First-principles data

Calculations on La2MgS4 (No. 227) (under 4.5 GPa pressure) with DFT (r2SCAN) yield a computed band-gap energy of 1.91 eV. With DFT-PBE, we obtain for a 2D sheet of MoO3 (molybdenum(VI) oxide) (ε_biax = +1% in plane) a computed band-gap energy of 2.07 eV. With GW (G0W0 from PBE), we obtain for Zn2SnSiO6 (R3) (+2.4% biaxial strain in the (0001) plane) a computed band-gap energy of 3.75 eV. With DFT-PBE, we obtain for IrRuNiAl3 (P3m1) a computed band-gap energy of 0.00 eV. With DFT-PBE, we obtain for Bi2FeLaO6 (No. 146) (remark: doubtful) a computed band-gap energy of 1.15 eV. Calculations on Co6NbTa (No. 123) (+1.6% (001) biaxial strain, out-of-plane dimension fixed) with DFT-PBE yield a computed band-gap energy of 0.00 eV. Calculations on CuLaS2 (No. 14) (under 8 GPa pressure) with B3LYP yield a computed band-gap energy of 2.52 eV. With DFT-PBEsol, we obtain for AlBi6Ga5 (No. 156) a computed band-gap energy of 0.00 eV. Calculations on a 2D sheet of CoBr2 (cobalt bromide) (ε_biax = -1.5% in plane) with hybrid DFT (HSE06) yield a computed band-gap energy of 3.07 eV. Calculations on Se8TiZr3 (No. 25) with DFT (LDA) yield a computed band-gap energy of 0.31 eV. Calculations on LiFeO2 (lithium iron(III) oxide) (No. 160) with DFT-PBE (remark: not the ground state) yield a computed band-gap energy of 0.00 eV. Calculations on Bi2NbTa (No. 8) with r2SCAN+SOC yield a computed band-gap energy of 0.00 eV. With HSE06@PBE, we obtain for Cl2HNaZn (No. 47) a computed band-gap energy of 3.57 eV. With AM05, we obtain for BaMg2Pb2 (No. 129) (+0.75% biaxial strain parallel to (001)) a computed band-gap energy of 0.00 eV. Experiment gives unstrained CrSb2 (Pnnm) a band gap of 0.1 eV (single crystal, activated resistivity). With DFT-PBEsol, we obtain for CrSb2 (chromium diantimonide) (No. 34) (uniaxially strained by -3.6% along [010]) a computed band-gap energy of 0.00 eV. With PW91, we obtain for Cr2O6Te (No. 136) (remark: not the ground state) a computed band-gap energy of 0.00 eV.